Simulation summary

* yttrium copper telluride YCuTe2 [P3m1]: r²SCAN+rVV10 computed energy gap 0.76 eV; vs experiment: YCuTe2 (low-temperature trigonal, P-3m1): band gap 0.6 eV (ceramic)
* Cs2PdAs2 [Cmcm]: PBE crystallographic density D_x 4.88 g/cm³, energy relative to competing phases -116 meV atom⁻¹, E_coh 2.75 eV per atom
* ordered AuIn0.5Ga1.5 [Pn-3m]: r2SCAN crystallographic density D_x 9.78 g/cm³, energy relative to competing phases 37 meV atom⁻¹, E_coh 3.17 eV per atom, DOS at the Fermi level 0.32 per eV per atom
* Ca2Pt9B6 [P6/mmm]: r2SCAN V/N 15.0 A^3/atom
* NaZnSb [P-6m2]: HSEsol formation energy -0.33 eV per atom
* calcium chromium oxide Ca2CrO3 [Immm]: r²SCAN+U V/N 12.8 A^3/atom
* rubidium lanthanum cadmium telluride RbLaCdTe3 [Cmcm]: r²SCAN+rVV10 V/N 37.4 A^3/atom
* LaScOSe2 [P2_1/m]: DD-r²SCANH with spin-orbit coupling computed energy gap 2.56 eV
* ordered Mg0.5Zn0.5Te [Pmc2_1]: HSEsol computed minimum direct band gap 2.51 eV, crystallographic density D_x 4.69 g/cm³, energy relative to competing phases 17 meV atom⁻¹
* potassium platinum carbide K2PtC2 [P-3m1]: PBE V/N 24.6 A^3/atom
* sodium terbium chloride NaTbCl4 [P-1]: vdW-DF-cx crystallographic density D_x 3.61 g/cm³, energy relative to competing phases 8 meV atom⁻¹
* KNb(BO3)2 [R-3]: r²SCAN+rVV10 crystallographic density D_x 3.40 g/cm³, E_coh 6.45 eV per atom
* potassium lithium cobalt chloride K2LiCoCl6 [Fm-3m]: r²SCAN+rVV10 computed energy gap 1.56 eV
* LiNi(SO4)F [P-1]: r²SCAN+U maximum atomic magnetic moment μ_max 1.73 Bohr magnetons, volume magnetization μ_0M 0.00 T, energy by which FM order is favored over the best competing order -7 meV per magnetic atom
* sodium lithium copper sulfide Na2LiCuS2 [P-42m]: r²SCAN+rVV10 formation energy -0.97 eV per atom
* Cs2KGdI6 [P21/c]: PBE V/N 52.0 A^3/atom